crystal, symmetry, case, functional, remark, result, measured
galena (PbS), -, -, GW (G0W0@PBE), -, calculated Eg^dir 0.763 eV, "smallest direct gap 0.41 eV (rocksalt, 300 K)"
c-BP, -, -, DFT (PBEsol), -, calculated VBM–CBM gap 1.11 eV, band gap 2.0 eV (zinc blende)
orthorhombic CdTe, "Cmc2_1, no. 36", -, bond-order (force field), -, atomic volume 34.1 Å³ per atom, CdTe (F-43m): volume 34.01 Å³/atom (diffraction)
rhombohedral ZnSiN2, "R3m, no. 160", -1.5% biaxial strain parallel to (0001), PBEsol on HSE06 bands+SOC, doubtful, hole drift mobility perpendicular to the plane of strain (T = 300 K) 10.61 cm2/V·s, -
cubic ordered Mg0.5Cd0.5Ag, "Fm-3m, no. 225", -, DFT (PBEsol), -, average DOS within approximately ±0.2 eV of the Fermi level 0.262 states/eV per atom; ⟨vF⟩ 13.76 10⁵ m/s; G_VRH 24.82 GPa; VRH Young's modulus 67.96 GPa; stiffness matrix element C11 93.86 GPa; stiffness matrix element C12 82.79 GPa, -
cubic Mo3Ni, "Pm-3m, no. 221", -, PET-OMat-S (machine-learned potential), -, aggregate compressional wave velocity VP 5.309 km s⁻¹; vt (polycrystal) 2.156 km s⁻¹; θD^el 298.3 K, -
hexagonal close-packed Zn, -, -, r2SCAN meta-GGA, -, c-axis resistivity–mean free path product 7.037 10⁻¹⁶ Ω m², -
SiGe, Pmma, -0.5% biaxial strain in the (001) plane, DFT (PBEsol), -, bulk modulus B 83 GPa, -
rock-salt BaSe, -, -, r2SCAN meta-GGA, -, atomic volume 36.7 Å³ per atom, volume 35.94 Å³/atom (diffraction)
hexagonal TiNbCo6, "P-6m2, no. 187", -, DFT (PBEsol), -, frequency of the lowest Γ-point optical mode (negative values denote imaginary frequencies) 140.7 cm⁻¹; ab-plane electron-phonon resistivity at 300 K 17.93 micro-ohm cm; e-ph resistivity at 300 K (I ∥ c) 16.89 micro-ohm cm; dimensionless electron–phonon coupling λel-ph 0.270; conduction-electron mean free path at 300 K 5.550 nm, -
cubic ZnO, "F-43m, no. 216", -0.75% biaxial strain parallel to (001), HSE06@PBE, -, calculated VBM–CBM gap 2.44 eV, "unstrained ZnO (zinc blende, F-43m): band gap 3.27 eV"
trigonal CdAs2O6, "P-31m, no. 162", under an applied pressure of 1.5 GPa, GLLB-SC, -, calculated VBM–CBM gap 4.00 eV, -